Simulation summary

With DFT-HSE06, we obtain for the (100) surface of Hg2Zn3Se5 (Imm2) (4.1 Å film) a CBM depth below vacuum of 3.53 eV.

Calculations on the (10-10) La3RhAg2In3 surface (P-62m) (19.5 Å thick) with r2SCAN+SOC yield a computed band gap of 0.00 eV.

With optB88-vdW, we obtain for In4SiGeO2 (C2) (remark: doubtful: the average over energy may be far from the value at the Fermi level itself, and can even change the other way) a density of states within about 0.4 eV of the Fermi energy of 0.148 states/eV per atom.

Calculations on a neutral Ga vacancy (site 3 of 4) in Ga2AlP2As (P1) (24-atom cell) with DFT-HSE06 yield a computed largest energy gap near the Fermi level of 1.548 eV and a computed highest occupied to lowest unoccupied eigenvalue gap of 0.000 eV.

Calculations on Cd replacing Bi (CdBi) (site 1 of 3) in pavonite (AgBi3S5) (1-in-18 replacement) with DFT-PBEsol (remark: doubtful) yield a substitution energy of -0.06 eV.

Calculations on La2Y3SbO8I2 (I4mm) with DFT-HSE06 yield a mean atomic volume of 18.8 Å^3/atom.

With DFT-r2SCAN, we obtain for the (010) Sr2HfPbO6 surface (P21/c) (8.8 Å thick) a specific surface energy of 1.24 J/m2.

Calculations on the (11-20) TiCu2Al4 surface (R3m) (4.2 Å thick) with DFT-HSE06 yield a density of states within about 0.2 eV of the Fermi energy of 0.452 states/eV per atom.

With HSE12s, we obtain for CePd2Al7In (Cm) a computed band gap of 0.00 eV.

Calculations on perovskite CdSnO3 with HSE03 yield a computed lowest direct bandgap of 2.384 eV. In experiments on it, the band gap is 3.0 eV (powder).

Calculations on In replacing Al (InAl) in Ti3AlC (R-3m) (1-in-7 replacement) with DFT-HSE06 yield a substitution energy of 0.17 eV.

With DFT-PBEsol, we obtain for ScTiIr (P31m) a density of states within about 0.4 eV of the Fermi energy of 1.066 states/eV per atom.

Calculations on a neutral vacancy on the Ni sublattice (VNi) (site 1 of 4) in La3ScNi8 (Cm) (36-atom supercell, elemental reference states) with MACE-MPA-0 (machine-learned potential) yield a ΔEf of 1.23 eV.

Calculations on a neutral O interstitial (O_{i}) in W5Mo3 (Pmm2) (calculated in a cell of 32 atoms) with DFT-PBEsol (remark: doubtful: the cell isn't fully relaxed) yield a density of states within about 0.4 eV of the Fermi energy of 0.559 states/eV per atom.

Calculations on a neutral Fe vacancy in TiFe2Al (P4/mmm) (32-atom cell, from the pure elements) with PET-OMat-S (machine-learned potential) yield a ΔEf of 1.54 eV.

Calculations on RuNiCu4Al6 (P4mm) with DFT-r2SCAN yield an a of 2.999 Å and a unit-cell edge length c of 17.09 Å.

Calculations on CaFeO2Cl (C2/m) with DFT-PBEsol yield a density of states within about 0.4 eV of the Fermi energy of 0.411 states/eV per atom, a spin polarization near the Fermi level of -43.61 % and a largest atomic spin magnetic moment of 3.270 μB.

Calculations on the (10-11) Y2C electride surface (12.2 Å thick) with DFT-PBEsol yield a specific surface energy of 1.27 J/m2.

Calculations on neutral antisite Ag on the Zn sublattice (AgZn) in Sc4Ag2ZnAl (R-3m) (calculated in a cell of 32 atoms) with DFT-PBEsol yield a density of states within about 0.4 eV of the Fermi energy of 0.955 states/eV per atom.

Calculations on CsAsF4 (C2) with DFT-HSE06 yield a ΔHf of -2.50 eV/atom.

Calculations on Sc5CuZn4 (P4/mmm) with DFT-PBEsol yield a density of states within about 0.4 eV of the Fermi energy of 0.875 states/eV per atom.

With BEEF-vdW, we obtain for Ir3Co (R-3m) a computed band gap of 0.00 eV.

Calculations on Zr2TiPt2NiGe3 (Imm2) with DFT-r2SCAN yield a ΔHf of -0.96 eV/atom.

With DFT-PBEsol, we obtain for CsHF2 (C2/m) a computed band gap of 6.24 eV.

With DFT-PBEsol, we obtain for Zr replacing Ti (ZrTi) in TiIrCo2 (P4/mmm) (1-in-8 replacement) a substitution energy of 0.49 eV.

Calculations on a neutral vacancy on the Pd sublattice (VPd) in 1T-PdSe2 (calculated in a cell of 27 atoms) with r2SCAN+rVV10 yield a density of states within about 0.4 eV of the Fermi energy of 0.431 states/eV per atom.

With DFT-HSE06, we obtain for the (100) SrPd2Au4 surface (I4/mmm) (10.4 Å thick) (remark: doubtful: it includes the strain energy of another functional's geometry) a specific surface energy of 0.90 J/m2.

With r2SCAN+D3(BJ), we obtain for 1T-TiSe2 (P-3m1) an a of 3.534 Å and a unit-cell edge length c of 6.046 Å. In experiments on TiSe2 (P-3m1), a = 3.53, c = 6 Å (CdI2 type).

With PET-OMAD-S (machine-learned potential), we obtain for MgPb7SeS7 (Cm) a mean atomic volume of 25.1 Å^3/atom.

Calculations on neutral antisite In on the Zn sublattice (InZn) (4-fold site) in La2Zn3InAl4 (P-4m2) (calculated in a cell of 30 atoms) with DFT-HSE06 (remark: doubtful) yield a density of states within about 0.4 eV of the Fermi energy of 0.202 states/eV per atom.

Calculations on a neutral vacancy on the S sublattice (VS) (site 4 of 4) in MgCd5S4Te2 (P3m1) (36-atom supercell, elemental reference states) with DFT-HSE06 yield a ΔEf of 3.08 eV.

With DFT-r2SCAN, we obtain for a neutral vacancy on the Zr sublattice (VZr) in ZrMnRh2 (Fm-3m) (calculated in a cell of 32 atoms) an average outward movement of the atoms coordinating the defect site of -0.018 Å and a greatest distance moved by any host atom of 0.074 Å.